2H-WSe2 (space group P63/mmc); PBE+D3(BJ); lattice constant a 3.279 Å; lattice constant c 12.79 Å; density 9.532 g/cm³; mean distance to the nearest neighbour 2.534 Å; shortest distance from W to its first shell of neighbours 2.534 Å; longest distance from W to its first shell of neighbours 2.534 Å; vs experiment: a = 3.286 Å (2H), density = 9 g/cm³ (hexagonal)
Nb3Ir (space group Pm-3n); GGA-PBE; density of states within about 0.2 eV of the Fermi level 0.658 states/eV per atom
ScMnNi4In2 (space group R-3m), +1.5% biaxial strain in the (0001) plane, other dimensions held; MACE-MPA-0 (machine-learned potential); energy relative to the unstrained cell 5.792 meV/atom; mean in-plane stress, positive in tension 4.028 GPa
Al4Sb3As (space group P-43m); GGA-PBEsol (remark: doubtful); mean electronic relative permittivity 11.66; long-wavelength refractive index (mean over directions) 3.415
GeO2 (space group C2221); PBE+D3(BJ); volume 15.8 Å³ per atom; vs experiment: GeO2 (P42/mnm): volume = 9.21 Å³/atom (diffraction)
Sn3SSe5 (space group P3m1); PBE+D3(BJ); electron effective mass 0.28 electron masses
CoNiSn4 (space group P4/mmm); r2SCAN+rVV10 (remark: doubtful: it includes the strain energy of another functional's geometry); formation energy -0.12 eV per atom
Mg2PtZn (space group P4/mmm); SevenNet-l3i5 (machine-learned potential) (remark: doubtful: it relaxed to a cell whose proportions differ from the given one's by over 8%; without LO-TO splitting); highest zone-center phonon 320 cm⁻¹
Ba2CeMoO6 (space group P4/mmm); GGA-PBEsol; density of states within about 0.2 eV of the Fermi level 0.325 states/eV per atom
Ag9Sn5 (space group P3m1); GGA-PBEsol; volume 20.1 Å³ per atom
SrPbTi2O6 (space group P4/mmm), +2% biaxial strain in the (001) plane, other dimensions held; GGA-PBE; energy relative to the unstrained cell 11.66 meV/atom; mean in-plane stress, positive in tension 7.190 GPa
Ba2ZrPbO6 (space group P4/mmm), +3% uniaxial strain along [001]; PW91; energy relative to the unstrained cell 8.637 meV/atom; uniaxial stress, positive in tension 5.503 GPa
zinc-blende SnGe; GGA-PBEsol; volume 28.5 Å³ per atom
RbPbI2Br (space group Pmmm), at 1.5 GPa; GGA-PBEsol; electron effective mass 0.22 electron masses
Ta3Nb2C5 (space group C2/m), +2.4% biaxial strain in the (001) plane, other dimensions held; GGA-PBE; density of states within about 0.2 eV of the Fermi level 0.351 states/eV per atom; energy relative to the unstrained cell 29.23 meV/atom; mean in-plane stress, positive in tension 16.46 GPa
FeNbO2Se2 (space group P2/m), spins alternating (100) planes; rev-vdW-DF2; largest spin moment on one atom 1.030 μB; energy relative to the ferromagnetic start -113.9 meV per Fe atom
Mg4ZnO5 (space group Immm); LDA; formation energy -2.78 eV per atom
VTi3O8 (space group C222), on the lattice of NbTi3O8; GGA-PBE (remark: doubtful); density of states within about 0.4 eV of the Fermi level 0.284 states/eV per atom; spin polarisation near the Fermi level 93.65 %
CaSnMoO6 (space group P312); GGA-PBEsol; static dielectric constant 25.4
ZrWSi2 (space group Pmmm); r2SCAN+rVV10; volume 15.9 Å³ per atom
Nb4As3P (space group C2), +1.6% biaxial strain in the (010) plane; r²SCAN; longest distance from Nb to its first shell of neighbours 2.659 Å; strain normal to the (010) plane -1.388 %
V2TaNbO8 (space group Immm), spins ferromagnetic; LDA+U; largest spin moment on one atom 1.791 μB
WMoS2Se2 (space group P-6m2); PBE+D3(BJ); lattice constant a 3.213 Å; lattice constant c 12.40 Å; density 7.520 g/cm³; mean distance to the nearest neighbour 2.469 Å; shortest distance from S to its first shell of neighbours 2.414 Å; longest distance from S to its first shell of neighbours 2.414 Å
CsYCdSe3 (space group Cmcm), -2% biaxial strain in the (010) plane; HSE06@PBE; theoretical band gap 2.91 eV; vs experiment: CsYCdSe3 (Cmcm): optical gap = 2.54 eV (for light along the 11.1 Å axis, at an unstated temperature, by optical absorption, on a single crystal)